DFT results

At the HSE level, SrCuO₆I in P312 (uniaxial strain ∥ [1-100]: -0.75%) shows a largest on-site spin moment of 1.098 Bohr magnetons, an elastic strain energy of 0.380 meV per atom and a uniaxial stress (tension positive) of -1.179 GPa.

At the GGA-PBEsol level, AlPTe₃Se in P1 shows a V/N of 30 Å³ per atom.

According to rVV10, NiAs-type PtSn has a formation energy of -0.6 eV/atom. As measured, it has a formation enthalpy of -117.2 kJ/mol (298 K, direct calorimetry).

At the rMS-RPBEl level, LaZrAs₂ in R-3m shows a V/N of 24 Å³ per atom.

According to evGW0@r2SCAN, TiSi₂C₃ in P3m1 (fixed TaSi₂C₃ cell) has a computed E_g of 2.0 eV.

At the rMS-RPBEl level, ordered GeSSe₀.₅Te₀.₅ in P3m1 (remark: doubtful: it includes the strain energy of another functional's geometry) shows a formation energy of 0.0 eV/atom.

According to r²SCAN, wurtzite carborundum (uniaxial strain ∥ [11-20]: +0.5%) has an elastic strain energy of 0.396 meV per atom and a uniaxial stress (tension positive) of 2.528 GPa.

According to N12-SX, ordered Si₀.₅Ge₀.₅ in Pmma (at a pressure of 1 GPa) has a computed minimum vertical band gap of 1.282 eV.